When the (11-20) surface plane of scandium indium oxide (ScInO3) [R3c] (10.8 Å thick) is calculated with BLYP, the valence band maximum below the vacuum level is 6.24 eV.

We ran SevenNet-l3i5 (machine-learned potential) on tantalum carbide (Ta2C) [Pbcn] and found that its mean atomic volume is 14.1 Å3/atom. Measurements on Ta2C (P-3m1) find a volume of 13.77 Å³/atom (293 K, diffraction).

When a neutral Zn vacancy defect in spinel ZnCr2O4 (pure-element reservoirs, 28-atom supercell) is calculated with r2SCAN (remark: not the ground state; doubtful: it includes the strain energy of another functional's geometry), the formation energy is 4.05 eV.

When the (10-10) surface of Li5Mg [P-62m] (9.1 Å film) is calculated with PBEsol, the mean density of states in a window of roughly ±0.2 eV centred on E_F is 0.551 states/eV per atom.

When Zr on the Sc site in NaCl-type ScP (1 of 16 replaced) is calculated with PBEsol, the substitution energy E_sub is -0.12 eV.

We ran HSE06@PBE on HgMg2SeTe2 [Imm2] and found that its calculated band gap is 1.77 eV.

When CdPbSeTe(11-20) surface [P3m1] (11.6 Å thick) is calculated with PBE, the electron affinity (EA) is 3.50 eV.

We ran PBE on the (010) surface plane of gallium niobium oxide (GaNbO4) [Cmmm] (13.4 Å thick) and found that its electron affinity (EA) is 5.26 eV.

We ran r²SCAN+rVV10 on a 2D slab of SnGeS2 and found that its valence band maximum below the vacuum level is 4.96 eV.

When GeSc2S4 [I-4m2] is calculated with PET-OMAD-S (machine-learned potential), the mean atomic volume is 19.9 Å3/atom.

When Bi substituting for Ge (site 3 of 3) in GeSiC2 [Amm2] (1 in 8) is calculated with PW91, the calculated widest gap in the density of states around E_F is 0.806 eV and the calculated energy of the lowest unoccupied state relative to the highest occupied state is 0.000 eV.

When fcc Co(111) surface (8.0 Å thick) is calculated with PBEsol, the work function is 5.11 eV. Experimentally, Co (fcc, Fm-3m) has a work function of 5 eV.

When a neutral O vacancy defect in NaOH [Pbcm] (pure-element reservoirs, 24-atom supercell) is calculated with PBEsol+D3, the formation energy is 4.02 eV.

When intermetallic NiIn4(110) surface [Ccce] (10.9 Å thick) is calculated with PBE, the calculated band gap is 0.00 eV.

When Fe on the Si site (site 1 of 2) in LuSi2NbO8 [I-4m2] (1 of 6 replaced) is calculated with r2SCAN (remark: doubtful), the calculated widest gap in the density of states around E_F is 0.871 eV.

When a 2D slab of γ-InSe [R3m] (thickness of 2 layers) is calculated with PET-MAD-S 1.6+D3(BJ) (machine-learned potential), the cleavage energy E_cl is 0.30 J m-2.

We ran PBE on the (110) surface plane of strontium calcium fluoride (SrCa2F6) [Immm] (6.5 Å thick) and found that its specific surface energy is 0.34 J m-2.

We ran revPBE+D3(BJ) on a neutral Zn vacancy defect in sodium zinc arsenide (NaZnAs) [P4/nmm] (24 atoms per supercell) (remark: doubtful) and found that its net spin magnetization integrated over the cell is 0.000 Bohr magnetons.

We ran PBE+D3(BJ) on a 2D slab of Y2BNBr2 [Cm] (layer count 1) and found that its formation energy is -1.46 eV/atom.

When C on the N site in barium zinc nitride (Ba2ZnN2) [Immm] (10% C doping, -1% biaxial strain in the (100) plane) is calculated with PBEsol, the net spin magnetization integrated over the cell is 1 Bohr magnetons and the maximum spin magnetic moment on a single atom is 0.296 Bohr magnetons.

We ran PBEsol on ZrNb2CN2(001) surface [I4/mmm] (6.7 Å thick) and found that its specific surface energy is 1.39 J m-2.

When Mo on the Zr site in hafnium zirconium carbide (HfZrC2) [R-3m] (+1% (0001) biaxial strain ({111} of the parent cubic lattice), 1 out of 8 replaced) is calculated with PET-OMAD-S (machine-learned potential), the substitution energy E_sub is 1.78 eV.

When a sheet of TiSnSe4 [C2/m] (3 layers) is calculated with r²SCAN+rVV10, the work function is 5.89 eV.

When the (001) surface plane of manganese telluride (MnTe2) [Fd-3m] (8.2 Å thick) is calculated with PBE, the net magnetic moment μ is 1.02 μ_B/atom.

We ran rSCAN on aluminum indium gallium arsenide (Al2InGa3As6) [P31m] (remark: doubtful: it includes the strain energy of another functional's geometry) and found that its formation energy is -0.50 eV/atom.

When Cu substituting for Cd in CdAl2O4 [I41/amd] (1 in 4) is calculated with PBE, the substitution energy E_sub is 1.43 eV.

When a neutral Zr vacancy defect (next to 3 C and 3 N) in Zr2CN [P-3m1] (pure-element reservoirs, 36-atom supercell) is calculated with PBE, the formation energy is 5.92 eV.

When Mn substituting for Sc in ScCd3 [P63/mmc] (1 in 6) is calculated with MACE-MPA-0 (machine-learned potential), the substitution energy E_sub is 1.63 eV.

We ran LDA on In substituting for Ti in rutile TiO2 [P42/mnm] (25% In) (remark: doubtful: the moment doesn't fit the electron count, so bands are partly filled on this k-mesh) and found that its net spin magnetization integrated over the cell is 0.580 Bohr magnetons and its maximum spin magnetic moment on a single atom is 0.097 Bohr magnetons.

When a neutral C vacancy defect (site 4 of 5) in hafnium tantalum tungsten carbide (HfTa3WC5) [Cm] (pure-element reservoirs, 30-atom supercell) is calculated with LAK (remark: doubtful: it includes the strain energy of another functional's geometry), the formation energy is -0.56 eV.

When a 2D slab of hafnium vanadium sulfide (HfVS4) [C2/m] (layer count 1) is calculated with r²SCAN+D3(BJ), the mean density of states in a window of roughly ±0.2 eV centred on E_F is 0.283 states/eV per atom, the spin polarization near the Fermi level is 89.74 % and the maximum spin magnetic moment on a single atom is 1.142 Bohr magnetons.

When AlGa3N2P2 [P3m1] is calculated with PET-OMAD-S (machine-learned potential), the C44 is 47.05 GPa and the maximum phonon frequency at Γ (simulation cell) is 668.2 cm^-1.